Q: What does DFT (r2SCAN) give for V₂NH [P3̄m1]?
A: The largest local moment is 0.52 Bohr magnetons, the Js is 0.00 T, the absolute spin polarisation at the Fermi level is 0.00 % and the energy of the lowest non-ferromagnetic order relative to the ferromagnetic state is -7 meV per magnetic atom.

Q: What does DFT (r2SCAN) give for full-Heusler Rh₂MnGe?
A: The largest local moment is 3.87 Bohr magnetons, the Js is 1.06 T, the absolute spin polarisation at the Fermi level is 83 % and the energy of the lowest non-ferromagnetic order relative to the ferromagnetic state is 144 meV per magnetic atom.
Experimentally, it has a saturation moment per atom of 1.07 μB (L2_1).

Task: estimate the DFT (r2SCAN) result for MgFeGaO₄ [Imma].
Answer: largest local moment 3.95 Bohr magnetons, Js 0.00 T and energy of the lowest non-ferromagnetic order relative to the ferromagnetic state -16 meV per magnetic atom

Q: What does DFT (r2SCAN) give for Pd₇Au [Fm3̄m]?
A: The largest local moment is 0.37 Bohr magnetons, the Js is 0.21 T, the absolute spin polarisation at the Fermi level is 49 % and the energy of the lowest non-ferromagnetic order relative to the ferromagnetic state is 6 meV per magnetic atom.

Task: estimate the r²SCAN+U result for SrZnV(PO₄)₂ [P1̄].
Answer: largest local moment 2.23 Bohr magnetons, Js 0.00 T and energy of the lowest non-ferromagnetic order relative to the ferromagnetic state -45 meV per magnetic atom

Q: What does r²SCAN+rVV10 give for La₃AlSi₂ [Pnma] (remark: the magnetic order is undecided)?
A: The largest local moment is 0.18 Bohr magnetons, the Js is 0.00 T, the absolute spin polarisation at the Fermi level is 0.00 % and the energy of the lowest non-ferromagnetic order relative to the ferromagnetic state is -4 meV per magnetic atom.

Task: estimate the DFT (r2SCAN) result for CaZrMn4Si4 [P4/mmm].
Answer: largest local moment 2.39 Bohr magnetons, Js 0.00 T, absolute spin polarisation at the Fermi level 0.00 % and energy of the lowest non-ferromagnetic order relative to the ferromagnetic state -20 meV per magnetic atom

Q: What does DFT (r2SCAN) give for YMn₄Al₈ [I4/mmm]?
A: The largest local moment is 2.74 Bohr magnetons, the Js is 0.00 T, the absolute spin polarisation at the Fermi level is 0.00 % and the energy of the lowest non-ferromagnetic order relative to the ferromagnetic state is -20 meV per magnetic atom.

Q: What does r²SCAN+rVV10 give for Y₂Bi [I4/mmm]?
A: The largest local moment is 0.43 Bohr magnetons, the Js is 0.16 T, the absolute spin polarisation at the Fermi level is 7 % and the energy of the lowest non-ferromagnetic order relative to the ferromagnetic state is 10 meV per magnetic atom.

Task: estimate the DFT (r2SCAN) result for Mn₂CoSn [Imm2].
Answer: largest local moment 3.71 Bohr magnetons, Js 0.00 T and absolute spin polarisation at the Fermi level 0.00 %
Measurements on Mn2CoSn (F-43m) find a saturation moment per atom of 0.745 μB (polycrystal, 5 K, SQUID).

Task: estimate the r²SCAN+rVV10 result for Sc₇Pt₂Te₂ [Imm2] (remark: the magnetic order is undecided).
Answer: largest local moment 0.12 Bohr magnetons, Js 0.03 T and absolute spin polarisation at the Fermi level 7 %

Task: estimate the DFT (r2SCAN) result for Nd₃CuO [Cmcm] (remark: 4f moments left out).
Answer: largest local moment 0.03 Bohr magnetons, Js 0.03 T and absolute spin polarisation at the Fermi level 2 %